DFT results

Calculations on cubic double perovskite Sr2FeMoO6 with r²SCAN yield a V/N of 12.3 Å³/atom. In experiments on Sr2FeMoO6 (I4/mmm), the volume is 12.28 Å³/atom (diffraction).

With r²SCAN, we obtain for FePd2Au (space group No. 123) a largest site-resolved magnetic moment of 3.43 μ_B, a volume magnetization μ_0M of 0.75 T, an abs((N_↑ − N_↓)/(N_↑ + N_↓)) at E_F of 40 % and a min(E_non-FM) − E_FM of 13 meV per magnetic atom.

With r2SCAN+U, we obtain for Pb2MnTeO6 (space group C2/m) a V/N of 13.3 Å³/atom.

With r²SCAN, we obtain for ordered Rb0.5Na3.5CoO3 (space group No. 12) a magnetization M of 0.00 μB/atom.

With r²SCAN, we obtain for wadeite-type Rb2TiSi3O9 a V/N of 13.8 Å³/atom. Experiment gives it a volume of 13.65 Å³/atom (diffraction).

With HSE06, we obtain for BaMn2N2 (space group No. 139) a HSE06 band gap of 1.31 eV.

With r2SCAN+rVV10, we obtain for KRaGaTe5 (space group No. 140) an E_f of -0.91 eV per atom.

With r2SCAN+U, we obtain for CuCr2O7 (space group P1) a theoretical density of 3.47 g/cm3 and a decomposition energy ΔE_d (compound minus competing phases) of 25 meV/atom.